Within HSE06, α-quartz SiO₂ (+3.6% shear deformation between [112̄0] and [0001]) is found to have a computed smallest valence-to-conduction band gap at the same k-point of 7.984 eV, a median photon energy hν for optical transitions of 15.88 eV, a strain energy per atom of 2.819 meV per atom and a shear stress component of 1.914 GPa. In experiments on unstrained SiO2 (P42/mnm), the optical gap is 8.75 eV (single crystal, 290 K, optical absorption threshold).